DFT results

rSCAN predicts that tetragonal Mg1 O2 Sn1 in P4mm, #99 (under an applied pressure of 4 GPa) has a calculated E_g of 1.13 eV.
GW (G0W0@PBE) predicts that Sr2H3I in P-3m1 (+2% uniaxial strain along [1-100]) has a calculated E_g of 3.67 eV.
HSE06@PBE predicts that BeHgZn2Te4 in C2 (+1.6% biaxial strain in the (001) plane) has a calculated E_g of 1.63 eV.
DFT-LDA gives NaFeAs in P4/nmm (remark: doubtful) a calculated E_g of 0.00 eV.
DFT (PBEsol) gives marcasite-type RuTe2 a calculated E_g of 0.30 eV. Measurements on RuTe2 (phase not stated) find a band gap of 0.25 eV (thermal gap).
PBE+D3(BJ) gives monoclinic Sb2 Sc2 Se1 Te5 in Cm, #8 a calculated E_g of 0.15 eV.
DFT (PBE) gives rhombohedral Pb2 S1 Se1 in R-3m, #166 ((10-10) in-plane biaxial strain of +1.2%) a calculated E_g of 0.36 eV. As measured, unstrained PbS0.5Se0.5 (alloy, Fm-3m) has a band gap of 0.33 eV (300 K).
HSE06@PBE gives WMoSe2Te2 in P-6m2 a calculated E_g of 1.21 eV.
r2SCAN meta-GGA gives Fe2Co3Ag3 in P4mm (on the lattice of Fe2Co3Cu3) a calculated E_g of 0.00 eV.
DFT (PBEsol) gives tetragonal Au1 Cs2 F4 in I4/mmm, #139 ((001) in-plane biaxial strain of +1.2%) a calculated E_g of 0.00 eV.
HSE06 hybrid DFT predicts that a sheet of GeSb2Te4 (+2% biaxial strain in its plane) has a calculated E_g of 0.34 eV.
DFT (PBE) predicts that rhombohedral Al2 In1 N4 Sc1 in R3m, #160 has a calculated E_g of 1.60 eV.